Calculations on a free-standing 2D crystal of Al2SeS [P6_3mc, #186] (number of layers: 1) with optB88-vdW (remark: doubtful) yield a reciprocal of the direction-averaged inverse hole effective mass of 2.540 m_0.
Calculations on silicon on the gallium site (site 2 of 2) in ε-GaSe (substituted fraction x = 1/16) with r2SCAN+D3(BJ) yield a ΔE_sub of 2.05 eV.
With PBEsol+D3(BJ), we obtain for a free-standing 2D crystal of InAlS3 [Cm, #8] (3-layer slab) a theoretical electronic band gap of 1.00 eV.
Calculations on an InAlPAs(11-20) slab [R3m, #160] (slab thickness = 6.1 Å) with DFT (PBEsol) yield a theoretical minimum direct energy gap of 0.446 eV.
With DFT (PBEsol), we obtain for Cd2SnGeO6 [R3, #146] a unit cell dimension a of 5.419 Å and a cell parameter along the c axis of 13.45 Å.
With PBE+D2, we obtain for the (100) surface of InAl6 [C2/m] (9.4 Å film) (remark: doubtful: it includes the strain energy of another functional's geometry) a surface energy per unit area of 1.09 J m⁻².
Calculations on niobium on the titanium site in HfZrTiN3 [P3m1, #156] (substituted fraction x = 1/4) with DFT (r2SCAN) yield a density of states N(E) averaged over approximately E_F ± 0.4 eV of 0.332 states/eV per atom.
With HSE06@PBE, we obtain for SiGeN2O [P2_1, #4] a theoretical minimum direct energy gap of 5.058 eV.
With DFT (PBEsol), we obtain for Sn4P4I3Br [Cm, #8] a density of 5.021 g/cm^3, a mean nearest-neighbour distance of 2.678 Å, a unit cell dimension a of 12.95 Å, a b of 7.738 Å, a cell parameter along the c axis of 8.923 Å and a lattice parameter β (conventional cell) of 128.4 degrees.
With MACE-MPA-0 (machine-learned potential), we obtain for a neutral missing gallium atom (site 2 of 2) in Ga2AlInO6 [R3, #146] (40-atom supercell, elemental reference states) a formation energy of 8.38 eV.
With DFT (LDA), we obtain for a Pt3TeSSe4(010) slab [Cm, #8] (slab thickness = 7.6 Å) a work function Φ of 5.22 eV.
With DFT (PBEsol), we obtain for a FeCoB(110) slab [Fmmm, #69] (slab thickness = 5.3 Å) a density of states N(E) averaged over approximately E_F ± 0.2 eV of 0.898 states/eV per atom, a degree of spin polarisation around E_F of -43.75 % and a largest atomic spin magnetic moment of 2.658 μ_B.
Calculations on the (110) surface of potarite (PdHg) [P4/mmm] (8.5 Å film) with DFT (LDA) yield a surface energy per unit area of 1.22 J m⁻².
Experiment gives Sb2Se3 (orthorhombic, Pbnm setting, Pnma) an ionisation energy of 5.13 eV ((100) face, XPS valence band edge and secondary electron cut-off). Calculations on a free-standing 2D crystal of Sb2Se3 [Pnma, #62] (number of layers: 1) with PBE+D3(BJ) yield an ionisation energy of 5.17 eV.
With CHGNet 0.3.0+D3(BJ) (machine-learned potential), we obtain for a CdSe2O5(001) slab [C2/c, #15] (slab thickness = 13.1 Å) a surface energy per unit area of 0.30 J m⁻².
Measurements on bulk CaI2 (P-3m1) find a band gap of 6.0 eV. Calculations on a CaI2(001) slab [Pnnm, #58] (slab thickness = 11.4 Å) with DFT (LDA) yield a theoretical electronic band gap of 3.20 eV.